Simulation summary

Crystal, Symmetry, System, Theory, Remark, Result, lab value
K2MoO4, "Fd-3m, cubic", -, PET-OMAD-S (machine-learned potential), without LO-TO splitting, top zone-centre optical mode 874 cm^-1, -
MgCdO2, P4/mmm, -, PET-OMAD-S (machine-learned potential), -, VRH shear modulus G 70.12 GPa; Hill-averaged Young's modulus 181.9 GPa; highest zone-center phonon frequency of the computed cell 503.9 cm^-1; mixing energy relative to CdO and MgO in the Fm-3m structure 129.0 meV per atom; Poisson's ratio (Hill) 0.297; longitudinal sound velocity vl (polycrystalline) 6.327 km s⁻¹, -
TaAg3, "Pm-3m, cubic", -, DFT-PBEsol, -, V/N 17.2 Å³ per atom, -
InGaN2, "R-3m, rhombohedral", "under uniaxial strain of +3% in the [0001] direction, other dimensions fixed", DFT-PBEsol, -, mean nearest-neighbour distance 2.208 Å; shortest In–X distance (X in the first shell) 2.318 Å; maximum first-shell In–neighbour separation r_max 2.318 Å, -
TaNbC, "P3m1, trigonal", -, LDA+SOC, -, DOS near EF (about ±0.2 eV) 0.332 states/eV per atom; average Fermi velocity 2.995 10⁵ m/s, -
CuAu-ordered GaAlAs2, -, -, DFT-r2SCAN, -, V/N 22.8 Å³ per atom, -
CaPbS2, P4/mmm, -, DFT-PBEsol, -, bulk modulus B 61 GPa, -
MgBe, Pmma, -, r2SCAN+D4, -, DOS near EF (about ±0.4 eV) 0.220 states/eV per atom, -
rock-salt PbSe, Fm-3m, -, DFT-HSE06, -, calculated energy gap 0.79 eV, "band gap = 0.27 eV (cubic, 300 K)"
VPd2, "Immm, orthorhombic", -, DFT-PBEsol, -, density 10.54 g/cm³; mean nearest-neighbour distance 2.662 Å; lattice constant a 2.704 Å; unit-cell edge length b 3.753 Å; c-axis lattice parameter 8.187 Å; V-site bond length averaged over the 12 nearest neighbours 2.690 Å, "a = 2.75, b = 3.751, c = 8.25 Å (diffraction, on the paper's own axes)"
KYS2, R-3m, -, DFT-PBEsol, -, elastic stiffness constant C33 77.48 GPa; elastic stiffness constant C44 28.72 GPa; Poisson's ratio (Hill) 0.237; longitudinal sound velocity vl (polycrystalline) 5.232 km s⁻¹; shear sound speed (polycrystalline) 3.073 km s⁻¹; θD from elastic constants 346.6 K, -
LaRh2Si2, "I4/mmm, tetragonal", -, DFT-r2SCAN, -, V/N 17.6 Å³ per atom, -